Computed values

GaAu$_{3}$Mg$_{2}$ (space group P-3m1), (10-10) facet | DFT (r2SCAN) (remark: perhaps lowered by a distortion) | E$_{surf}$: 0.80 J/m²
PtAs2 (space group C2/c) | hybrid DFT (HSE06) | magnetic moment per atom: 0.00 μB/atom
In$_{2}$PdBa$_{3}$ (space group C2/c), (11-2) facet | DFT (r2SCAN) | work function Φ: 2.70 eV
SnTe$_{5}$ (space group P2/m) | r2SCAN+rVV10 | enthalpy of formation: -0.06 eV per atom
BiYO$_{4}$ (space group P2/c) | DFT (r2SCAN) | enthalpy of formation: -2.21 eV per atom
SnTaTi$_{2}$ (space group Cmcm) | r2SCAN+DMFT at 600 K with a fixed double counting, paramagnetic | energy gap from paramagnetic DMFT: 0.0 eV | ratio of the DMFT effective mass to the band mass: 1.15 | electronic specific heat coefficient γ per formula unit from dynamical mean-field theory: 8.5 mJ/(mol K²) | instantaneous local moment (DFT+DMFT): 1.612 μ_B | DMFT local moment m$_{loc}$ on long timescales: 0.13 μ_B
BaRh5As3 (space group Cmcm) | DFT (r2SCAN) | enthalpy of formation: -0.68 eV per atom
AlGeTe (space group R-3m) | hybrid DFT (HSE06) | computed minimum vertical gap between the valence and conduction bands: 1.26 eV
Sn$_{2}$Bi$_{2}$Te$_{2}$S$_{3}$ (space group P-3m1) | AFQMC on cohesion (against r2SCAN+rVV10) | change in cohesive energy on going from DFT to auxiliary-field QMC: -0.01 eV per atom
CuLa$_{4}$LiO$_{8}$ (space group Cmmm) | DFT (r2SCAN) | theoretical density: 6.85 g/cm³ | decomposition energy ΔE$_{d}$ (compound minus competing phases): -27 meV atom⁻¹ | cohesive energy: 6.16 eV per atom
Al$_{6}$WGe (space group P3), non-spin-polarized | DFT (r2SCAN) | theoretical density: 5.53 g/cm³ | cohesive energy: 4.22 eV per atom | electronic density of states at the Fermi level N(E$_{F}$): 0.258 per eV per atom
SrIr2 (space group Fd-3m) | DFT (r2SCAN) | magnetic moment per atom: 0.16 μB/atom
In$_{2}$MgCl$_{4}$ (space group Pbam) | GW (G₀W₀@r2SCAN) | computed bandgap: 3.38 eV
BiLa$_{4}$Te$_{3}$ (space group I4/mmm), (100) facet | DFT (r2SCAN) | E$_{surf}$: 0.47 J/m²
ZrHfPb$_{2}$O$_{6}$ (space group Cm) | derived from r2SCAN and from the RPA on formation and cohesion (on r2SCAN's orbitals) | RPA–DFT formation energy discrepancy: 0.009 eV per atom
magnesium tetraboride (MgB$_{4}$) (space group Pnma) | hybrid DFT (HSE06) | computed bandgap: 0.67 eV
Ba$_{2}$O$_{5}$S (space group I4/mcm) | diffusion Monte Carlo on cohesion (with LDA's fixed nodes) | E$_{coh}$ (DMC): 4.88 eV per atom
GaV$_{4}$C$_{3}$ (space group P6$_{3}$/mmc), (0001) facet | DFT (r2SCAN) | E$_{surf}$: 2.47 J/m²
CoNbB$_{3}$ (space group Cmcm) | DFT-PBEsol | theoretical density: 7.16 g/cm³ | decomposition energy ΔE$_{d}$ (compound minus competing phases): 8 meV atom⁻¹ | electronic density of states at the Fermi level N(E$_{F}$): 0.27 per eV per atom
bismuth orthophosphate (BiPO$_{4}$) (space group P2$_{1}$/m) | DFT (r2SCAN) | bulk modulus K: 62 GPa; vs lab value: BiPO4 (P21/c): bulk modulus = 117 GPa (high-pressure powder X-ray diffraction)
chalcopyrite zinc tin diarsenide | DFT (r2SCAN) | atomic volume: 25.3 Å3/atom; vs lab value: volume = 25.04 Å³/atom (diffraction)
Cd5OS4 (space group I-4m2) | DD-r2SCANH with spin-orbit coupling | DD-r2SCANH minimum direct gap minus fundamental gap: 0.00 eV
Sr2Cu2CoO2S2 (space group I4/mmm), (001) surface | DFT (r2SCAN) (remark: may be polar) | E$_{surf}$: 1.53 J/m²
CeLaN$_{2}$ (space group R-3m) | DFT (r2SCAN) (remark: the magnetic order is undecided) | magnetic moment per atom: 0.00 μB/atom